Simulation summary

## Ga5N2PBi2 (R3m)
HSE06 results
calculated band gap: 0.00 eV

## MgRb2H4 (I4/mmm)
HSE06 results
calculated band gap: 4.27 eV

## CrWSi4C6 (P3m1)
SevenNet-0 (machine-learned potential) results
formation energy: -0.02 eV per atom

## CsCl-type InPd, (111) in-plane biaxial strain of -1.5%
r²SCAN results
lattice constant a: 3.255 Å
density: 10.66 g/cm³
mean distance to the nearest neighbour: 2.800 Å
shortest distance from In to its first shell of neighbours: 2.800 Å
longest distance from In to its first shell of neighbours: 2.874 Å
strain normal to the (111) plane: 1.439 %
measured: unstrained InPd (B2, Pm-3m): a = 3.25 Å

## Th2NAsO (P1)
r²SCAN results
formation energy: -2.55 eV per atom

## Ti5Co4Al (P4/mmm)
PBEsol+DMFT results
largest lasting moment of a d shell in the paramagnet: 0.384 μB
largest instantaneous moment of a d shell: 1.657 μB
mass enhancement of the quasiparticles: 1.495

## monoclinic In2Ge2O7, (100) in-plane biaxial strain of -1.2%
PBEsol results
volume: 12.9 Å³ per atom
measured: unstrained In2Ge2O7 (C2/m): volume 12.54 Å³/atom (diffraction)

## C6H10Cl4N4Sn (P-1)
r²SCAN+D3(BJ) results
calculated smallest direct gap: 1.855 eV